Relaxed structures from a DFT study of interstitial Pd in LiNbO3 (R3c)

They can include metastable forms and reference structures, such as a clean host or a free molecule. Learned potentials proposed many of the starting structures, and made any amorphous part.

A periodic cell (Li16Nb16O48Pd, charge +6, net moment 2 μB), relaxed in DD-RSH-CAM with forces of up to 0.14 eV/Å left:
81
Lattice="-5.1376 -8.8986 0 -10.2753 0 0 -5.1376 -2.9662 -9.2559" pbc="T T T"
Li -7.682 -7.432 -9.126
Li -10.274 -2.875 -8.805
Nb -17.965 -10.393 -8.517
Nb -15.348 -5.95 -8.531
Nb -10.19 -5.864 -8.536
Nb -12.784 -10.366 -8.375
O -9.281 -10.628 -7.655
O -17.335 -8.842 -7.706
O -9.195 -7.152 -7.67
O -14.719 -4.393 -7.651
O -14.422 -10.569 -7.559
O -12.111 -8.853 -7.625
O -14.323 -7.201 -7.646
O -6.678 -6.158 -7.646
O -11.855 -6.125 -7.649
O -9.636 -4.361 -7.631
O -6.675 -2.812 -7.616
O -11.758 -2.724 -7.583
Li -10.12 -8.866 -7.272
Li -15.41 -8.834 -7.106
Li -12.738 -4.383 -7.065
Li -7.718 -4.491 -6.978
Nb -12.689 -7.286 -6.313
Nb -5.078 -3.144 -6.294
Nb -7.619 -7.404 -6.238
Nb -10.26 -2.903 -6.134
O -10.913 -10.42 -5.364
O -13.688 -8.709 -5.365
O -8.654 -8.739 -5.406
O -16.269 -7.678 -5.357
O -11.115 -7.58 -5.328
O -13.382 -5.891 -5.31
O -8.253 -5.923 -5.335
O -6.09 -4.309 -5.306
O -11.269 -4.238 -5.291
O -13.769 -3.214 -5.314
O -8.63 -3.234 -5.269
O -15.991 -10.332 -5.211
Li -17.957 -10.419 -4.853
Li -10.196 -5.831 -4.859
Li -15.387 -5.96 -4.688
Li -7.67 -1.608 -4.624
Nb -10.293 -9.089 -4.276
Nb -15.06 -8.789 -4.12
Nb -12.801 -4.439 -3.985
Nb -7.703 -4.437 -3.933
O -14.721 -7.344 -3.054
O -11.68 -9.092 -3.013
O -9.356 -7.382 -2.975
O -11.795 -5.718 -2.984
O -9.299 -4.779 -3.037
O -4.168 -4.662 -3.034
O -7.074 -2.964 -3.025
O -12.214 -2.871 -3.045
O -9.148 -1.217 -3.043
O -4.016 -1.116 -3.035
O -6.701 -8.841 -2.918
O -6.73 -5.842 -2.935
Li -10.147 -2.859 -2.409
Li -5.182 -2.947 -2.357
Li -12.772 -7.478 -2.336
Pd -7.633 -7.347 -2.002
Nb -4.97 -5.794 -1.656
Nb -2.505 -1.634 -1.653
Li -10.288 -9.069 -1.648
Nb -10.392 -5.825 -1.631
Nb -7.686 -1.473 -1.594
O -8.32 -8.74 -0.816
O -11.101 -7.3 -0.779
O -6.163 -7.246 -0.776
O -8.519 -6.159 -0.785
O -13.366 -8.834 -0.722
O -13.742 -6.167 -0.697
O -10.869 -4.395 -0.65
O -5.668 -4.389 -0.715
O -8.685 -2.752 -0.726
O -3.529 -2.754 -0.691
O -11.192 -1.665 -0.749
O -5.992 -1.645 -0.746
Li -7.608 -4.412 -0.156
Li -15.335 -8.896 -0.125

A periodic cell (Li16Nb16O48Pd, charge +5, net moment 1 μB), relaxed in DD-RSH-CAM with forces of up to 0.11 eV/Å left:
81
Lattice="-5.1376 -8.8986 0 -10.2753 0 0 -5.1376 -2.9662 -9.2559" pbc="T T T"
Li -17.924 -7.448 -9.151
Li -10.29 -2.899 -8.801
Nb -17.952 -10.391 -8.519
Nb -15.333 -5.94 -8.547
Nb -10.191 -5.876 -8.534
Nb -12.786 -10.366 -8.397
O -9.285 -10.627 -7.667
O -17.34 -8.842 -7.708
O -14.315 -7.204 -7.658
O -9.21 -7.161 -7.661
O -6.683 -6.17 -7.68
O -11.86 -6.119 -7.66
O -14.425 -10.577 -7.583
O -12.119 -8.855 -7.635
O -14.748 -4.396 -7.65
O -9.633 -4.37 -7.627
O -6.677 -2.799 -7.617
O -11.77 -2.732 -7.573
Li -10.125 -8.888 -7.167
Li -15.404 -8.834 -7.121
Li -12.776 -4.382 -7.056
Li -7.693 -4.482 -6.964
Nb -12.688 -7.29 -6.317
Nb -5.085 -3.07 -6.263
Nb -7.604 -7.376 -6.245
Nb -10.252 -2.926 -6.124
O -13.689 -8.709 -5.367
O -8.616 -8.71 -5.388
O -16.255 -7.662 -5.38
O -8.232 -5.882 -5.36
O -10.81 -10.356 -5.348
O -11.12 -7.578 -5.345
O -13.389 -5.894 -5.323
O -11.243 -4.255 -5.276
O -6.082 -4.266 -5.306
O -13.743 -3.231 -5.328
O -8.611 -3.195 -5.286
O -15.998 -10.336 -5.22
Li -17.97 -10.425 -4.851
Li -15.397 -5.942 -4.702
Li -10.146 -5.9 -4.719
Li -7.58 -1.566 -4.627
Nb -10.214 -8.969 -4.167
Nb -15.068 -8.812 -4.123
Nb -12.813 -4.451 -3.986
Nb -7.721 -4.423 -3.916
O -14.75 -7.355 -3.06
O -11.692 -9.111 -3.014
O -11.814 -5.751 -3.002
O -6.777 -5.849 -2.955
O -9.314 -4.683 -3.045
O -4.177 -4.683 -3.043
O -12.203 -2.904 -3.037
O -7.053 -2.95 -3.022
O -9.153 -1.215 -3.04
O -4.002 -1.195 -3.041
O -6.738 -8.858 -2.95
O -9.476 -7.413 -2.949
Li -10.143 -2.9 -2.379
Li -5.161 -2.924 -2.399
Li -12.81 -7.485 -2.332
Pd -7.695 -7.378 -2.033
Li -10.226 -8.92 -1.652
Nb -10.383 -5.903 -1.677
Nb -2.513 -1.658 -1.657
Nb -5.009 -5.815 -1.649
Nb -7.655 -1.465 -1.595
O -8.337 -8.771 -0.827
O -6.185 -7.257 -0.8
O -8.541 -6.183 -0.797
O -11.186 -1.679 -0.763
O -13.373 -8.836 -0.728
O -11.169 -7.288 -0.728
O -13.775 -6.167 -0.702
O -10.807 -4.433 -0.689
O -5.689 -4.389 -0.722
O -3.521 -2.782 -0.685
O -8.662 -2.744 -0.72
O -5.97 -1.616 -0.742
Li -7.633 -4.415 -0.153
Li -15.336 -8.902 -0.108

A periodic cell (Li16Nb16O48Pd, charge +4), relaxed in DD-RSH-CAM:
81
Lattice="-5.1376 -8.8986 0 -10.2753 0 0 -5.1376 -2.9662 -9.2559" pbc="T T T"
Li -10.274 -3.01 -9.198
Li -5.075 -3.002 -8.833
Nb -10.307 -5.999 -8.559
Nb -12.804 -10.456 -8.542
Nb -17.994 -10.412 -8.531
Nb -15.41 -5.989 -8.435
O -14.435 -10.712 -7.712
O -17.385 -8.899 -7.686
O -12.223 -8.927 -7.675
O -14.435 -7.313 -7.65
O -9.277 -7.283 -7.657
O -11.922 -6.252 -7.688
O -6.783 -6.185 -7.673
O -9.689 -4.485 -7.692
O -11.832 -2.818 -7.714
O -9.322 -10.683 -7.605
O -14.781 -4.479 -7.613
O -6.651 -2.833 -7.644
Li -15.431 -9.037 -7.155
Li -10.289 -8.972 -7.064
Li -12.798 -4.492 -7.004
Li -7.719 -4.45 -7.001
Nb -12.837 -7.491 -6.256
Nb -7.802 -7.427 -6.275
Nb -10.27 -3.056 -6.269
Nb -5.114 -2.999 -6.151
O -16.043 -10.392 -5.437
O -13.833 -8.796 -5.356
O -16.378 -7.669 -5.381
O -11.308 -4.322 -5.396
O -8.664 -3.267 -5.381
O -10.899 -10.384 -5.3
O -8.733 -8.747 -5.338
O -11.221 -7.717 -5.34
O -13.439 -5.977 -5.348
O -8.346 -5.955 -5.332
O -6.159 -4.304 -5.311
O -13.793 -3.238 -5.277
Li -15.414 -5.953 -4.651
Li -10.297 -5.936 -4.718
Li -12.81 -1.558 -4.737
Li -7.748 -1.578 -4.734
Nb -15.508 -8.895 -4.178
Nb -10.28 -8.921 -4.011
Nb -12.822 -4.584 -3.956
Nb -7.661 -4.464 -3.944
O -6.724 -9.212 -3.073
O -9.646 -7.409 -3.055
O -11.81 -5.828 -3.073
O -7.106 -2.952 -3.06
O -4.12 -1.345 -3.062
O -11.91 -9.162 -3.03
O -14.854 -7.545 -3.029
O -6.724 -5.767 -3.03
O -4.16 -4.795 -3.049
O -9.387 -4.578 -3.011
O -12.077 -3.034 -3.017
O -9.397 -1.423 -2.986
Li -7.641 -7.463 -2.4
Li -12.902 -7.406 -2.393
Li -5.159 -3.107 -2.375
Pd -10.27 -3.008 -2.081
Li -15.449 -8.921 -1.681
Nb -10.225 -6.114 -1.666
Nb -2.727 -1.518 -1.708
Nb -7.632 -1.419 -1.697
Nb -5.128 -5.991 -1.613
O -11.13 -1.752 -0.855
O -6.095 -7.373 -0.759
O -10.888 -4.389 -0.836
O -8.79 -2.872 -0.835
O -3.6 -2.831 -0.761
O -8.286 -8.954 -0.733
O -13.572 -8.939 -0.746
O -11.28 -7.252 -0.723
O -13.791 -6.243 -0.74
O -8.645 -6.242 -0.743
O -5.744 -4.485 -0.737
O -6.146 -1.771 -0.707
Li -12.869 -4.504 -0.112
Li -7.694 -4.54 -0.11

A periodic cell (Li16Nb16O48Pd, charge +3, net moment 1 μB), relaxed in DD-RSH-CAM with forces of up to 0.28 eV/Å left:
81
Lattice="-5.1376 -8.8986 0 -10.2753 0 0 -5.1376 -2.9662 -9.2559" pbc="T T T"
Li -10.288 -3.001 -9.226
Li -5.124 -3.028 -8.841
Nb -10.293 -5.992 -8.56
Nb -18.003 -10.43 -8.547
Nb -12.819 -10.444 -8.54
Nb -15.415 -5.971 -8.475
O -14.448 -10.695 -7.697
O -17.382 -8.913 -7.7
O -12.228 -8.918 -7.682
O -14.429 -7.289 -7.675
O -9.282 -7.29 -7.671
O -11.913 -6.239 -7.689
O -6.777 -6.212 -7.695
O -9.679 -4.484 -7.685
O -11.838 -2.826 -7.712
O -9.33 -10.688 -7.623
O -14.783 -4.476 -7.612
O -6.676 -2.819 -7.634
Li -15.422 -9.003 -7.155
Li -10.295 -8.978 -7.031
Li -12.815 -4.49 -6.994
Li -7.706 -4.483 -6.995
Nb -12.819 -7.474 -6.255
Nb -7.793 -7.457 -6.291
Nb -10.269 -3.052 -6.26
Nb -5.121 -3.01 -6.158
O -16.051 -10.4 -5.421
O -13.84 -8.786 -5.374
O -16.374 -7.677 -5.396
O -13.443 -5.969 -5.356
O -8.318 -5.964 -5.38
O -11.302 -4.323 -5.388
O -8.665 -3.268 -5.369
O -10.903 -10.393 -5.308
O -8.73 -8.76 -5.348
O -11.222 -7.712 -5.349
O -6.146 -4.324 -5.339
O -13.793 -3.24 -5.29
Li -15.408 -5.957 -4.664
Li -10.261 -5.954 -4.694
Li -12.817 -1.568 -4.675
Li -7.744 -1.571 -4.71
Nb -15.485 -8.89 -4.172
Nb -10.267 -8.957 -3.972
Nb -12.822 -4.566 -3.947
Nb -7.668 -4.501 -3.945
O -11.823 -5.828 -3.068
O -9.315 -4.797 -3.096
O -7.118 -2.972 -3.051
O -4.112 -1.343 -3.051
O -11.914 -9.179 -3.039
O -6.712 -9.2 -3.046
O -14.84 -7.533 -3.032
O -9.656 -7.449 -3.035
O -6.681 -5.793 -3.047
O -4.163 -4.782 -3.046
O -12.136 -3.009 -3.043
O -9.375 -1.375 -3.016
Li -7.662 -7.457 -2.397
Li -12.883 -7.429 -2.39
Li -5.131 -3.074 -2.377
Pd -10.273 -2.984 -2.153
Li -15.448 -8.916 -1.676
Nb -10.235 -6.095 -1.661
Nb -7.642 -1.452 -1.683
Nb -5.136 -5.983 -1.617
Nb -2.658 -1.488 -1.629
O -10.888 -4.391 -0.857
O -13.572 -8.942 -0.753
O -6.106 -7.358 -0.757
O -8.778 -2.853 -0.833
O -8.351 -8.908 -0.735
O -11.291 -7.267 -0.732
O -13.795 -6.242 -0.743
O -8.654 -6.223 -0.73
O -5.748 -4.476 -0.739
O -3.591 -2.819 -0.75
O -6.128 -1.761 -0.711
O -11.217 -1.618 -0.699
Li -12.852 -4.508 -0.111
Li -7.705 -4.519 -0.089

A periodic cell (Li16Nb16O48Pd, charge +2, net moment 2 μB), relaxed in DD-RSH-CAM with forces of up to 0.12 eV/Å left:
81
Lattice="-5.1376 -8.8986 0 -10.2753 0 0 -5.1376 -2.9662 -9.2559" pbc="T T T"
Li -10.28 -3.009 -9.253
Li -5.129 -3.049 -8.848
Nb -18.002 -10.442 -8.552
Nb -12.829 -10.441 -8.557
Nb -10.275 -5.987 -8.566
Nb -15.409 -5.988 -8.508
O -14.453 -10.689 -7.7
O -17.385 -8.93 -7.695
O -12.219 -8.918 -7.699
O -14.419 -7.285 -7.67
O -9.271 -7.285 -7.68
O -11.897 -6.23 -7.688
O -6.772 -6.211 -7.7
O -9.669 -4.478 -7.678
O -11.846 -2.837 -7.702
O -9.337 -10.69 -7.635
O -14.809 -4.479 -7.628
O -6.688 -2.825 -7.647
Li -15.417 -8.985 -7.147
Li -10.282 -8.97 -7.011
Li -12.844 -4.49 -7.003
Li -7.7 -4.497 -6.995
Nb -12.812 -7.461 -6.273
Nb -7.768 -7.462 -6.276
Nb -10.276 -3.054 -6.258
Nb -5.145 -3.003 -6.172
O -16.051 -10.402 -5.415
O -13.837 -8.776 -5.413
O -8.718 -8.761 -5.358
O -16.363 -7.667 -5.411
O -11.218 -7.702 -5.355
O -13.456 -5.968 -5.373
O -8.321 -5.959 -5.379
O -11.301 -4.319 -5.375
O -8.675 -3.256 -5.358
O -10.911 -10.393 -5.316
O -6.163 -4.324 -5.34
O -13.81 -3.257 -5.33
Li -15.421 -5.966 -4.672
Li -10.261 -5.966 -4.667
Li -12.838 -1.57 -4.678
Li -7.739 -1.539 -4.671
Nb -15.44 -8.905 -4.156
Nb -12.851 -4.562 -3.953
Nb -10.281 -8.935 -3.942
Nb -7.676 -4.506 -3.945
O -9.328 -4.803 -3.097
O -4.204 -4.788 -3.062
O -12.296 -2.994 -3.09
O -9.263 -1.247 -3.076
O -11.883 -9.171 -3.019
O -6.688 -9.202 -3.045
O -14.85 -7.489 -3.041
O -9.655 -7.439 -3.039
O -11.837 -5.811 -3.045
O -6.706 -5.793 -3.038
O -7.123 -2.977 -3.04
O -4.12 -1.328 -3.041
Li -12.871 -7.457 -2.382
Li -7.684 -7.462 -2.395
Li -5.13 -3.051 -2.377
Pd -10.274 -3.013 -2.25
Li -15.436 -8.914 -1.676
Nb -10.272 -6.064 -1.617
Nb -5.132 -5.981 -1.623
Nb -7.662 -1.503 -1.632
Nb -2.642 -1.503 -1.643
O -6.103 -7.359 -0.764
O -11.193 -1.65 -0.752
O -13.575 -8.94 -0.748
O -8.338 -8.912 -0.743
O -11.298 -7.311 -0.735
O -13.795 -6.237 -0.741
O -8.654 -6.229 -0.73
O -10.9 -4.495 -0.732
O -5.745 -4.471 -0.74
O -8.686 -2.835 -0.728
O -3.572 -2.824 -0.738
O -6.086 -1.746 -0.72
Li -12.844 -4.517 -0.066
Li -7.686 -4.519 -0.083

A periodic cell (Li16Nb16O48Pd, charge +1, net moment 1 μB), relaxed in DD-RSH-CAM:
81
Lattice="-5.1376 -8.8986 0 -10.2753 0 0 -5.1376 -2.9662 -9.2559" pbc="T T T"
Li -5.151 -3.058 -8.843
Nb -18.002 -10.455 -8.568
Nb -12.848 -10.443 -8.574
Nb -10.277 -5.967 -8.585
Nb -15.399 -5.997 -8.535
O -14.463 -10.687 -7.705
O -17.386 -8.939 -7.707
O -12.226 -8.914 -7.719
O -14.426 -7.29 -7.654
O -9.264 -7.275 -7.69
O -11.876 -6.23 -7.671
O -6.764 -6.22 -7.711
O -9.667 -4.471 -7.672
O -11.854 -2.846 -7.703
O -9.345 -10.688 -7.649
O -14.838 -4.472 -7.626
O -6.703 -2.82 -7.649
Li -15.423 -8.974 -7.146
Li -10.28 -8.966 -6.993
Li -12.877 -4.491 -7.016
Li -7.69 -4.517 -6.999
Nb -12.815 -7.458 -6.276
Nb -7.766 -7.47 -6.292
Nb -10.277 -3.053 -6.259
Nb -5.16 -3.005 -6.186
O -16.053 -10.405 -5.414
O -13.833 -8.787 -5.426
O -8.711 -8.761 -5.375
O -16.353 -7.678 -5.413
O -11.219 -7.692 -5.364
O -13.473 -5.973 -5.382
O -8.306 -5.955 -5.4
O -11.306 -4.313 -5.364
O -13.817 -3.268 -5.367
O -8.68 -3.253 -5.353
O -10.912 -10.392 -5.319
O -6.169 -4.325 -5.34
Li -15.426 -5.97 -4.678
Li -10.254 -5.977 -4.657
Li -12.868 -1.575 -4.658
Li -7.728 -1.524 -4.631
Nb -15.423 -8.907 -4.158
Nb -12.873 -4.548 -3.956
Nb -10.295 -8.935 -3.912
Nb -7.68 -4.52 -3.945
O -9.308 -4.871 -3.126
O -4.241 -4.814 -3.08
O -12.483 -2.978 -3.102
O -9.183 -1.193 -3.093
O -11.868 -9.155 -3.005
O -6.664 -9.218 -3.04
O -14.85 -7.489 -3.044
O -9.656 -7.43 -3.036
O -11.848 -5.79 -3.028
O -6.712 -5.808 -3.04
O -7.121 -2.986 -3.026
O -4.129 -1.294 -3.015
Li -12.86 -7.489 -2.366
Li -7.705 -7.476 -2.386
Pd -10.244 -2.987 -2.416
Li -5.125 -3.01 -2.375
Li -15.412 -8.897 -1.67
Nb -10.281 -6.028 -1.618
Nb -5.13 -5.974 -1.632
Nb -7.713 -1.575 -1.601
Nb -2.588 -1.521 -1.629
O -8.333 -8.909 -0.755
O -6.099 -7.363 -0.771
O -13.571 -8.941 -0.749
O -11.301 -7.304 -0.744
O -13.798 -6.233 -0.744
O -8.655 -6.224 -0.732
O -10.881 -4.487 -0.718
O -5.743 -4.474 -0.732
O -3.546 -2.823 -0.716
O -6.059 -1.75 -0.744
O -11.178 -1.629 -0.724
O -8.559 -2.815 -0.527
Li -5.145 -0.045 -0.058
Li -12.836 -4.516 -0.042
Li -7.672 -4.54 -0.016

A periodic cell (Li16Nb16O48Pd), relaxed in DD-RSH-CAM with forces of up to 0.10 eV/Å left:
81
Lattice="-5.1376 -8.8986 0 -10.2753 0 0 -5.1376 -2.9662 -9.2559" pbc="T T T"
Li -12.844 -7.516 -9.226
Li -5.136 -3.074 -8.841
Nb -18.007 -10.477 -8.589
Nb -12.85 -10.451 -8.569
Nb -10.338 -5.911 -8.631
Nb -15.411 -6.004 -8.542
O -14.473 -10.677 -7.712
O -9.342 -10.708 -7.651
O -17.418 -8.947 -7.705
O -12.237 -8.926 -7.694
O -9.287 -7.259 -7.688
O -6.78 -6.208 -7.692
O -9.686 -4.458 -7.686
O -11.85 -2.845 -7.679
O -14.43 -7.281 -7.624
O -11.893 -6.231 -7.646
O -14.842 -4.478 -7.595
O -6.702 -2.82 -7.644
Li -15.449 -8.973 -7.187
Li -10.294 -8.991 -6.984
Li -12.879 -4.494 -6.994
Li -7.704 -4.494 -6.966
Nb -7.845 -7.431 -6.338
Nb -10.284 -3.04 -6.265
Nb -12.817 -7.44 -6.25
Nb -5.146 -3.026 -6.175
O -8.613 -3.234 -5.46
O -16.048 -10.38 -5.43
O -10.901 -10.388 -5.357
O -13.846 -8.777 -5.399
O -8.719 -8.746 -5.372
O -16.382 -7.644 -5.413
O -8.316 -5.929 -5.399
O -11.285 -4.32 -5.362
O -11.231 -7.695 -5.334
O -13.465 -5.961 -5.346
O -6.172 -4.308 -5.31
O -13.799 -3.257 -5.324
Li -12.816 -10.364 -4.728
Li -10.257 -6.012 -4.661
Li -5.186 -5.918 -4.654
Li -12.88 -1.544 -4.655
Nb -15.487 -8.819 -4.198
Nb -10.276 -8.969 -3.882
Nb -12.847 -4.526 -3.905
Nb -7.738 -4.43 -3.92
O -14.882 -7.429 -3.071
O -9.354 -5.069 -3.125
O -11.868 -9.188 -3.014
O -6.669 -9.209 -3.044
O -9.657 -7.524 -2.964
O -11.872 -5.817 -3.002
O -6.737 -5.732 -3
O -4.206 -4.753 -3.035
Pd -9.817 -3.068 -2.982
O -12.301 -2.998 -3.041
O -6.939 -2.951 -3.042
O -4.083 -1.358 -3.041
O -9.217 -1.087 -3.023
Li -7.736 -7.44 -2.362
Li -5.086 -2.984 -2.375
Li -12.851 -7.528 -2.346
Li -15.388 -8.929 -1.689
Nb -7.822 -1.655 -1.692
Nb -10.303 -5.986 -1.582
Nb -5.165 -5.964 -1.628
Nb -2.537 -1.55 -1.608
O -6.11 -7.367 -0.771
O -13.551 -8.964 -0.739
O -8.317 -8.931 -0.748
O -11.314 -7.32 -0.736
O -13.824 -6.239 -0.741
O -8.666 -6.223 -0.709
O -5.774 -4.494 -0.694
O -3.558 -2.831 -0.724
O -6.104 -1.8 -0.725
O -11.18 -1.643 -0.685
O -10.907 -4.525 -0.618
O -8.618 -2.844 -0.513
Li -5.17 -0.055 -0.115
Li -12.868 -4.532 -0.032

A periodic cell (Li16Nb16O48Pd, charge +2), relaxed in DD-RSH-CAM with forces of up to 0.19 eV/Å left:
81
Lattice="-5.1376 -8.8986 0 -10.2753 0 0 -5.1376 -2.9662 -9.2559" pbc="T T T"
Li -5.16 -2.996 -8.827
Nb -18.002 -10.444 -8.568
Nb -10.276 -5.984 -8.57
Nb -12.839 -10.435 -8.549
Nb -15.415 -5.943 -8.516
O -14.462 -10.681 -7.685
O -17.375 -8.927 -7.712
O -12.242 -8.906 -7.695
O -14.423 -7.256 -7.694
O -9.28 -7.298 -7.688
O -11.9 -6.229 -7.691
O -6.764 -6.236 -7.709
O -9.67 -4.48 -7.685
O -11.838 -2.832 -7.718
O -9.328 -10.686 -7.632
O -14.778 -4.466 -7.61
O -6.699 -2.784 -7.607
Li -15.416 -8.967 -7.153
Li -10.307 -8.98 -7.013
Li -12.818 -4.495 -6.992
Li -7.693 -4.505 -7.012
Nb -12.812 -7.456 -6.26
Nb -7.779 -7.486 -6.309
Nb -10.268 -3.046 -6.257
Nb -5.118 -3.014 -6.162
O -16.058 -10.412 -5.404
O -13.849 -8.779 -5.389
O -16.373 -7.694 -5.403
O -11.227 -7.711 -5.359
O -13.444 -5.961 -5.361
O -8.294 -5.968 -5.441
O -11.296 -4.324 -5.391
O -6.127 -4.345 -5.358
O -8.668 -3.273 -5.361
O -10.914 -10.408 -5.315
O -8.732 -8.768 -5.35
O -13.786 -3.233 -5.295
Li -15.397 -5.966 -4.675
Li -10.243 -5.981 -4.704
Li -7.729 -1.572 -4.708
Li -12.829 -1.566 -4.628
Nb -15.459 -8.896 -4.158
Nb -7.663 -4.54 -3.964
Nb -10.254 -8.983 -3.941
Nb -12.813 -4.538 -3.94
O -9.235 -5.016 -3.168
O -11.822 -5.823 -3.071
O -6.628 -5.818 -3.067
O -12.177 -2.984 -3.053
O -11.929 -9.204 -3.05
O -6.701 -9.196 -3.014
O -14.823 -7.53 -3.033
O -9.68 -7.509 -2.998
O -4.152 -4.771 -3.04
O -7.142 -3.002 -3.04
O -4.121 -1.355 -3.043
O -9.37 -1.346 -3.032
Li -7.691 -7.453 -2.392
Li -12.862 -7.44 -2.396
Li -5.108 -3.055 -2.374
Pd -10.281 -2.986 -2.19
Li -15.44 -8.921 -1.657
Nb -10.251 -6.049 -1.655
Nb -7.655 -1.479 -1.685
Nb -5.142 -5.976 -1.623
Nb -2.59 -1.464 -1.565
O -10.909 -4.4 -0.852
O -13.574 -8.947 -0.754
O -8.782 -2.839 -0.824
O -8.399 -8.866 -0.75
O -11.299 -7.274 -0.748
O -6.109 -7.347 -0.75
O -13.795 -6.243 -0.749
O -8.668 -6.194 -0.719
O -5.749 -4.473 -0.744
O -3.582 -2.809 -0.74
O -6.125 -1.765 -0.719
O -1.046 -1.478 -0.51
Li -12.848 -4.51 -0.111
Li -7.723 -4.501 -0.062
Li -5.159 -0.023 -0.004

A periodic cell (Li16Nb16O48Pd, charge +5, atomic moments summing to 0.9 μB), relaxed in r2SCAN with forces of up to 0.19 eV/Å left:
81
Lattice="-5.1376 -8.8986 0 -10.2753 0 0 -5.1376 -2.9662 -9.2559" pbc="T T T"
Li -17.923 -7.429 -9.126
Li -10.281 -2.906 -8.805
Nb -15.337 -5.934 -8.557
Nb -17.946 -10.384 -8.523
Nb -10.196 -5.869 -8.537
Nb -12.791 -10.372 -8.407
O -9.346 -10.573 -7.688
O -17.265 -8.814 -7.707
O -12.06 -8.834 -7.651
O -14.343 -7.292 -7.674
O -9.222 -7.225 -7.663
O -11.913 -6.071 -7.676
O -6.737 -6.107 -7.683
O -14.658 -4.373 -7.676
O -6.691 -2.882 -7.652
O -14.479 -10.529 -7.591
O -9.561 -4.336 -7.63
O -11.784 -2.794 -7.577
Li -10.139 -8.88 -7.133
Li -15.405 -8.84 -7.066
Li -12.771 -4.387 -7.016
Li -7.695 -4.478 -6.932
Nb -12.721 -7.302 -6.32
Nb -5.081 -3.068 -6.288
Nb -7.615 -7.374 -6.245
Nb -10.255 -2.93 -6.13
O -10.919 -10.346 -5.39
O -13.689 -8.763 -5.36
O -8.614 -8.778 -5.406
O -16.213 -7.605 -5.374
O -11.084 -7.526 -5.355
O -8.302 -5.851 -5.36
O -13.489 -5.871 -5.334
O -11.214 -4.344 -5.298
O -6.063 -4.337 -5.317
O -13.693 -3.165 -5.338
O -8.549 -3.133 -5.304
O -16.071 -10.317 -5.223
Li -17.971 -10.403 -4.786
Li -15.391 -5.944 -4.655
Li -10.149 -5.909 -4.676
Li -7.606 -1.54 -4.591
Nb -10.246 -8.976 -4.188
Nb -15.121 -8.831 -4.084
Nb -12.809 -4.458 -3.998
Nb -7.7 -4.405 -3.93
O -4.223 -4.611 -3.053
O -12.101 -2.897 -3.057
O -11.763 -9.07 -3.015
O -6.772 -8.877 -2.983
O -9.441 -7.403 -2.992
O -14.7 -7.336 -3.025
O -6.732 -5.889 -3.003
O -11.833 -5.835 -3.02
O -9.341 -4.655 -3.036
O -6.972 -2.906 -3.035
O -9.185 -1.3 -3.031
O -4.033 -1.254 -3.048
Li -5.138 -2.908 -2.362
Li -12.813 -7.484 -2.297
Li -10.142 -2.921 -2.344
Pd -7.667 -7.416 -2.071
Nb -10.384 -5.895 -1.666
Nb -2.476 -1.652 -1.67
Li -10.225 -8.917 -1.643
Nb -4.992 -5.798 -1.637
Nb -7.656 -1.475 -1.591
O -8.379 -8.797 -0.811
O -6.147 -7.286 -0.795
O -8.513 -6.156 -0.798
O -11.109 -1.635 -0.758
O -13.437 -8.814 -0.733
O -11.143 -7.36 -0.722
O -13.684 -6.098 -0.711
O -10.905 -4.396 -0.702
O -5.757 -4.348 -0.726
O -8.645 -2.838 -0.734
O -3.495 -2.848 -0.698
O -5.914 -1.567 -0.742
Li -15.334 -8.891 -0.087
Li -7.637 -4.437 -0.119

A periodic cell (Li16Nb16O48Pd, charge +5, atomic moments summing to 0.9 μB), relaxed in r2SCAN with forces of up to 0.20 eV/Å left:
81
Lattice="-5.1376 -8.8986 0 -10.2753 0 0 -5.1376 -2.9662 -9.2559" pbc="T T T"
Li -10.306 -3.007 -9.146
Li -5.092 -3.004 -8.829
Nb -10.307 -5.996 -8.558
Nb -12.822 -10.469 -8.531
Nb -18.005 -10.417 -8.523
Nb -15.428 -5.98 -8.401
O -14.494 -10.659 -7.683
O -17.336 -8.865 -7.685
O -12.146 -8.894 -7.673
O -9.325 -7.363 -7.653
O -11.992 -6.186 -7.685
O -6.859 -6.121 -7.661
O -9.627 -4.463 -7.681
O -11.859 -2.887 -7.699
O -9.382 -10.64 -7.586
O -14.472 -7.393 -7.644
O -14.722 -4.451 -7.583
O -6.686 -2.901 -7.626
Li -15.462 -9.041 -7.157
Li -10.281 -8.991 -7.015
Li -12.802 -4.493 -7.02
Li -7.742 -4.452 -6.955
Nb -12.815 -7.538 -6.314
Nb -7.827 -7.429 -6.281
Nb -10.284 -3.064 -6.254
Nb -5.116 -3.001 -6.139
O -16.132 -10.382 -5.429
O -16.349 -7.604 -5.384
O -13.577 -5.988 -5.358
O -11.317 -4.398 -5.376
O -8.625 -3.231 -5.367
O -10.995 -10.357 -5.305
O -13.802 -8.878 -5.349
O -8.724 -8.813 -5.324
O -11.189 -7.633 -5.335
O -8.425 -5.932 -5.316
O -6.137 -4.375 -5.299
O -13.741 -3.167 -5.237
Li -17.974 -10.403 -4.721
Li -10.299 -5.944 -4.662
Li -7.741 -1.61 -4.686
Li -5.203 -5.974 -4.595
Nb -15.478 -8.873 -4.213
Nb -12.914 -4.697 -4.054
Nb -10.305 -8.928 -3.994
Nb -7.668 -4.484 -3.941
O -6.767 -9.241 -3.056
O -11.985 -9.085 -3.024
O -14.821 -7.519 -3.011
O -9.59 -7.389 -3.049
O -11.851 -5.852 -3.022
O -6.747 -5.851 -3.018
O -4.246 -4.745 -3.039
O -9.445 -4.579 -3.017
O -12.013 -3.032 -2.981
O -7.081 -2.929 -3.036
O -9.41 -1.464 -2.991
O -4.174 -1.423 -3.047
Li -5.176 -3.104 -2.356
Li -7.664 -7.469 -2.349
Li -12.927 -7.411 -2.312
Pd -10.295 -3.004 -2.079
Li -15.472 -8.926 -1.669
Nb -2.76 -1.482 -1.667
Nb -7.625 -1.414 -1.66
Nb -10.233 -6.129 -1.633
Nb -5.158 -5.983 -1.589
O -10.935 -4.385 -0.795
O -8.787 -2.909 -0.806
O -11.133 -1.704 -0.804
O -13.653 -8.917 -0.715
O -8.414 -8.891 -0.712
O -6.099 -7.445 -0.735
O -11.28 -7.347 -0.704
O -13.76 -6.197 -0.731
O -8.59 -6.192 -0.723
O -5.836 -4.438 -0.735
O -3.568 -2.914 -0.745
O -6.061 -1.7 -0.702
Li -12.862 -4.526 -0.085
Li -7.725 -4.52 -0.109
